DFT (r2SCAN) predicts that GeSi7 in Pmm2 has an atomic volume of 20.4 Å3/atom.
MACE-MPA-0 (machine-learned potential) predicts that tetragonal Fe2B (under 4 GPa pressure) has an atomic volume of 8.9 Å3/atom. Experimentally, Fe2B (I4/mcm) at ambient pressure has a volume of 9.24 Å³/atom (diffraction).
DFT (PBEsol) predicts that BaCa2LaNi in P4/mmm has an atomic volume of 35.3 Å3/atom.
r2SCAN+SOC gives Ba2IrZnN in P4/mmm (+2% strain applied along the [110] axis) an atomic volume of 25.6 Å3/atom.
DFT (r2SCAN) gives LaPdGeC in P4/nmm an atomic volume of 18.4 Å3/atom.
MACE-MPA-0+D3(BJ) (machine-learned potential) predicts that AgAlSnS4 in I-4 has an atomic volume of 23.1 Å3/atom.
hybrid DFT (HSE06) predicts that Zr2TiPd3Zn6 in Imm2 has an atomic volume of 15.7 Å3/atom.
DFT (PBEsol) predicts that Hg4Mg3Se2Te5 in R3m has an atomic volume of 32.1 Å3/atom.
DFT (PBEsol) predicts that Fe2Pd5Pt in I4/mmm has an atomic volume of 14.1 Å3/atom.
PET-OMat-S (machine-learned potential) predicts that InGaN2 in P-4m2 (-2% equibiaxial strain in (100)) has an atomic volume of 13.4 Å3/atom.
rVV10 gives I-Cu2WS4 in I-42m an atomic volume of 21.6 Å3/atom.
MACE-MPA-0 (machine-learned potential) predicts that Hf2CGe in R3m has an atomic volume of 16.0 Å3/atom.
r2SCAN+SOC predicts that SiGe4C in P3m1 (+2.25% strain applied along the [1-100] axis) has an atomic volume of 19.0 Å3/atom.
SevenNet-0 (machine-learned potential) gives Cu2Ga2SO3 in Cm an atomic volume of 12.4 Å3/atom.
AM05 gives Sn2Ge4SiC in Fmm2 (+2.4% strain applied along the [001] axis) an atomic volume of 22.2 Å3/atom.
DFT (r2SCAN) predicts that Ir7Zn in Fm-3m has an atomic volume of 14.1 Å3/atom.
r2SCAN+SOC predicts that NiSn in P213 has an atomic volume of 16.1 Å3/atom. In the lab, NiSn (P63/mmc) shows a volume of 18.18 Å³/atom (diffraction).
LC-ωPBE gives Au2ZnSiS4 in I-4 an atomic volume of 19.9 Å3/atom.
DFT (PBEsol) gives 4H-Ge in P63/mmc (-0.8% uniaxial strain along [11-20]) an atomic volume of 22.9 Å3/atom. As measured, unstrained Ge (Fd-3m) has a volume of 22.64 Å³/atom (298 K, diffraction).
DFT (r2SCAN) predicts that HgSiSe in Pmn21 has an atomic volume of 25.5 Å3/atom.
HSE06+D3 predicts that F in R-3m (under 4 GPa pressure) (remark: doubtful: two programs disagree under rVV10) has an atomic volume of 12.0 Å3/atom.
r2SCAN+D3(BJ)-ATM+SOC gives Sc2CSe in P63/mmc an atomic volume of 16.2 Å3/atom.
DFT (LDA) gives Al4P2AsSb in R3m (+3% biaxial strain in the (0001) plane) an atomic volume of 23.6 Å3/atom.
hybrid DFT (HSE06) gives Ca2GdO3 in P-3m1 (remark: not the ground state) an atomic volume of 14.0 Å3/atom.
hybrid DFT (HSE06) gives Rb2CdF4 in I4/mmm an atomic volume of 19.8 Å3/atom.
PET-OMat-S (machine-learned potential) gives K2Na2Cd4Bi3As in I4mm an atomic volume of 31.9 Å3/atom.
DFT (PBEsol) predicts that InAl2B2N5 in Imm2 (-1.5% uniaxial strain along [001]) has an atomic volume of 9.1 Å3/atom.
r2SCAN+SOC predicts that BeZnSi2Sb4 in I-4 has an atomic volume of 26.0 Å3/atom.
hybrid DFT (HSE06) gives Hg2Zn2S3Se in R3m an atomic volume of 23.7 Å3/atom.
DFT (PBEsol) gives CdZnSSe in P3m1 (-1.6% biaxial strain in the (0001) plane) an atomic volume of 23.0 Å3/atom.
DFT (r2SCAN) predicts that YCuAg3Zn2 in Fmm2 has an atomic volume of 17.1 Å3/atom.
LAK predicts that Ti2MoNi in Fm-3m has an atomic volume of 15.1 Å3/atom.